DFT results

At the SevenNet-l3i5 (machine-learned potential) level, Sn4Cu2NiPd (P-3m1) shows an E_form of -0.21 eV/atom.

At the PBE level, ordered Ga0.5Al0.5As0.5Sb0.5 (R3m) (remark: without LO-TO splitting) shows a maximum zone-center phonon frequency (no LO-TO splitting) of 310 1/cm.

According to PBE+U, Al23Gd6B (I4/mmm) has an E_form of -0.25 eV/atom.

According to PET-OMat-S+D3(BJ) (machine-learned potential), Cd2PI (R3m) has a modulus of rigidity (Hill average) of 7.52 GPa, a Hill Young's modulus EH of 20.77 GPa, a stiffness matrix element C11 of 65.13 GPa, a stiffness matrix element C12 of 36.34 GPa, a stiffness matrix element C13 of 11.25 GPa and a stiffness matrix element C33 of 36.87 GPa.

According to PBEsol, Ti2PbSrO6 (P4/mmm) (remark: doubtful) has a directional harmonic mean hole mass ⟨1/mh*⟩⁻¹ of 1.389 mₑ.

As measured, BN (cubic, F-43m) has a shear modulus of 409 GPa. As measured, BN (hexagonal, P63/mmc) has a Young's modulus of 85.5 GPa (ceramic, 298 K, hot-pressed, parallel to pressing direction). At the LDA level, BN (P-6m2) shows a modulus of rigidity (Hill average) of 98.07 GPa, a Hill Young's modulus EH of 239.6 GPa, a stiffness matrix element C11 of 922.5 GPa, a stiffness matrix element C12 of 222.6 GPa and a stiffness matrix element C13 of 0.60 GPa.

At the B3LYP level, diamond-cubic Ge (Fd-3m) shows a calculated E_gap of 0.00 eV.

According to SevenNet-0 (machine-learned potential), PbAuYMg (F-43m) (+2% isotropic strain within the (001) plane) has a cell volume per atom of 23.8 Å^3/atom.

Experimentally, FeCo (Pm-3m) at ambient pressure has a volume of 11.66 Å³/atom (diffraction). At the MEAM (force field) level, α′-FeCo (under 12 GPa pressure) shows a cell volume per atom of 11.1 Å^3/atom.

At the MACE-MPA-0 (machine-learned potential) level, MnFeSSe (R3m) (-1.2% isotropic strain within the (10-10) plane) shows a strain energy Es of 1.495 meV/atom and an average in-plane stress (tensile positive) of -1.098 GPa.

According to PBEsol, a 2D form of ordered Hf0.75Ti0.25S2 (remark: without LO-TO splitting) has a maximum zone-center phonon frequency (no LO-TO splitting) of 346 1/cm.

According to SevenNet-l3i5 (machine-learned potential), AlAgCs2H6 (Fm-3m) (remark: without LO-TO splitting) has a maximum zone-center phonon frequency (no LO-TO splitting) of 1357 1/cm.

At the PBE level, ordered TlCl0.5I0.5 (R-3m) shows a calculated direct gap Eg,dir of 1.752 eV.

At the r²SCAN+D3(BJ) level, TaWSe4 (P-3m1) (+1% biaxial strain in the (0001) plane, other dimensions held) shows a DOS within ~0.4 eV of EF of 0.341 states/eV per atom, a strain energy Es of 3.012 meV/atom and an average in-plane stress (tensile positive) of 2.268 GPa.

At the optB88-vdW level, CsCl-type SiRu shows an isotropic aggregate VP of 6.566 km s⁻¹, an isotropic aggregate VS of 3.313 km s⁻¹ and a θD from elastic constants of 472.1 K.

According to r2SCAN, PbMg2Se2S (Cmc21) has a directional harmonic mean hole mass ⟨1/mh*⟩⁻¹ of 1.165 mₑ.